Calculated properties

orthorhombic MnAgO2 (space group Cmcm); PBEsol; volume 12.2 Å^3/atom
rhombohedral MnGeO3 (space group R3c); PBE; ΔHf -1.41 eV/atom
InBP2 (space group P-3m1); rev-vdW-DF2; average DOS within approximately ±0.2 eV of the Fermi level 0.355 states/eV per atom
ordered GaSe0.5S0.5, sheet, ε_biax = +3% in plane; PBE; strain energy per atom 13.13 meV per atom; mean normal membrane stress (tension positive) 2.359 N/m
trigonal VNb3C2 (space group P3m1), applied [0001]–[11-20] shear of +3.6%; r²SCAN (remark: without LO-TO splitting); ω_max(Γ) 639 cm^-1
trigonal AlNbHfC (space group P-3m1), at the lattice parameters of TiNbAlC; PBEsol; avg. NN distance rNN 2.317 angstrom; Hf-site bond length averaged over the 3 nearest neighbours 2.180 angstrom
trigonal ZnCd5S5Se (space group P31m); PBEsol; compression modulus 62 GPa
tetragonal CuCoFe2 (space group I4/mmm); BLYP (remark: doubtful: it includes the strain energy of another functional's geometry); ΔHf 0.12 eV/atom
monoclinic Al5GaP6 (space group Cm), (100) biaxial strain, ε = +3%; PBE0@PBE; calculated bandgap 2.55 eV
hexagonal Cd2Li (space group P6/mmm); PBE+D3(BJ); volume 20.1 Å^3/atom
Li2ZrTeO6 (space group R3), -1.6% biaxial strain in the (0001) plane; PBE (remark: without LO-TO splitting); ω_max(Γ) 776 cm^-1
paraelectric NbLiO3, at 6 gigapascals; HSE06@PBE; calculated bandgap 4.62 eV; vs experiment: NbLiO3 (R3c) at ambient pressure: band gap 4.0 eV (approximate value)
SnSi4C5 (space group I-4); AM05; harmonic average of the effective mass of holes over crystal directions 0.478 m₀
monoclinic ordered PtGe0.5Si0.5 (space group P2_1/m); PBEsol; ΔHf -0.62 eV/atom
CuPt-ordered In0.5Ga0.5Sb, under biaxial strain of +1.5% in the (0001) plane, other dimensions fixed; r²SCAN (remark: without LO-TO splitting); ω_max(Γ) 202 cm^-1
trigonal ReMo2NbS8 (space group P3m1), under biaxial strain of +3% in the (0001) plane, other dimensions fixed; LDA (remark: doubtful); maximum local spin moment 0.000 Bohr magnetons
orthorhombic TiSiO4 (space group Cmmm), (001) biaxial strain, ε = -0.75%; PBEsol; volume 9.0 Å^3/atom
BaAg2Se2 (space group I4/mmm); WC; calculated bandgap 0.49 eV
rhombohedral ordered InP0.25As0.75 (space group R3m); PBE+D3(BJ) (remark: doubtful: it includes the strain energy of another functional's geometry); ΔHf -0.17 eV/atom
Ba2TiTaO6 (space group P4/mmm); PBE; average DOS within approximately ±0.2 eV of the Fermi level 0.236 states/eV per atom
rhombohedral GaCuS2 (space group R-3m), (0001) biaxial strain, ε = -1.5%; PBEsol; volume 14.9 Å^3/atom; vs experiment: unstrained GaCuS2 (I-42d): volume 18.75 Å³/atom (diffraction)
RhTi5Al6 (space group P4/mmm); PBEsol; calculated bandgap 0.00 eV
cubic In4ZnMgO8 (space group F-43m), at 6 gigapascals; HSE06@PBE; calculated bandgap 3.19 eV
hexagonal Al3ZrHfC4 (space group P-6m2); PET-OMat-S (machine-learned potential) (remark: without LO-TO splitting); ω_max(Γ) 784 cm^-1
rhombohedral BeGeBi2 (space group R3m); PBE; calculated bandgap 0.00 eV
monoclinic VMo3S7Se (space group Cm), applied [001]–[010] shear of +1.12%; GFN1-xTB (tight binding); average DOS within approximately ±0.4 eV of the Fermi level 0.409 states/eV per atom
1T-TaS2 (space group P-3m1); LDA; average DOS within approximately ±0.2 eV of the Fermi level 0.470 states/eV per atom; Fermi velocity averaged over the Fermi surface 5.554 10⁵ m/s
MgZn2-type Mn2Th, applied [0001]–[1-100] shear of +1.5%; PBEsol; magnetization M 0.93 μB/atom
tetragonal Mn2Cu2PAs (space group P4mm); PET-OMat-S (machine-learned potential); compression modulus 98 GPa
L10 AuCu (space group P4/mmm), +1% biaxial strain in the (001) plane; rev-vdW-DF2; lowest ω_opt(Γ) (< 0 if imaginary) 149.4 cm^-1
tetragonal Al3Ga2SbAs4 (space group I-4m2); PBEsol; calculated min. direct gap 0.840 eV
orthorhombic OsNa2Cl3Br3 (space group Fmm2); r²SCAN (remark: doubtful: it includes the strain energy of another functional's geometry); ΔHf -1.09 eV/atom